r2SCANh run on α-BeH2 [Ibam] finished: mean ΔE for complete H2 loss = 0.29 eV per molecule, relative mass loss Δm/m0 on full H2 removal = 18.28 %
LDA against the same mixture relaxed again run on HfMnB4 [#55], compare: mixture finished: LDA energy relative to the mixture of competing phases = 4 meV atom⁻¹
DFT (r2SCAN) run on VPdAu [#44], (110) face finished: surface energy γ = 1.38 J m⁻²
DFT (r2SCAN) run on Cu6In [R-3m] finished: mean atomic volume = 13.3 Å³/atom
r2SCAN+U+rVV10 run on Cs2MoOCl5 [#63] finished: mass density = 3.66 g/cm^3, formation energy ΔEcp relative to the most competing phases = 6 meV atom⁻¹
r2SCAN+rVV10 run on WSi2O7 [#5] finished: mass density = 4.16 g/cm^3, formation energy ΔEcp relative to the most competing phases = 30 meV atom⁻¹, cohesive energy per atom = 6.53 eV atom⁻¹
DFT (r2SCAN) run on Cu2ZnGe2 [Cmmm] finished: magnetic moment = 0.00 Bohr magnetons per atom
DFT (r2SCAN) run on Co2SiO4 [#70] finished: largest local moment = 2.52 Bohr magnetons, μ_0M_s = 0.00 T, energy by which FM order is favored over the best competing order = -12 meV per magnetic atom [observed: Co2SiO4 (olivine, Pnma): ordered moment = 3.86 μB (single crystal, for Co, 2.5 K, Co1 site (0,0,0), total moment, single-crystal neutron diffraction)]
r2SCAN+rVV10 run on Mg2O(CN2) [#12] finished: calculated direct band gap = 4.80 eV
r2SCAN+rVV10 run on YNi4PSe4 [#143] (remark: the magnetic order is undecided) finished: magnetic moment = 0.03 Bohr magnetons per atom
r2SCAN+U run on Zn2CoF6 [#5] finished: calculated direct band gap = 3.51 eV
DFT (r2SCAN) run on Li6TiSi [#63] finished: mass density = 1.38 g/cm^3, formation energy ΔEcp relative to the most competing phases = 98 meV atom⁻¹, cohesive energy per atom = 2.48 eV atom⁻¹, electronic DOS g(EF) = 0.38 per eV per atom
r2SCAN+rVV10 run on NaBiO2 [#166] finished: formation energy per atom = -1.42 eV atom⁻¹
r2SCAN+U+rVV10 run on AuCr2SbO4 [#143] finished: mass density = 7.51 g/cm^3, formation energy ΔEcp relative to the most competing phases = 41 meV atom⁻¹, electronic DOS g(EF) = 0.04 per eV per atom
DFT (r2SCAN) run on CaNF [#12] finished: calculated direct band gap = 1.16 eV
r2SCAN0 run on rock salt LiF finished: calculated direct band gap = 13.31 eV, mass density = 2.78 g/cm^3, formation energy ΔEcp relative to the most competing phases = -782 meV atom⁻¹ [observed: band gap = 14.2 eV, density = 2.64 g/cm³ (single crystal, 295.4 K)]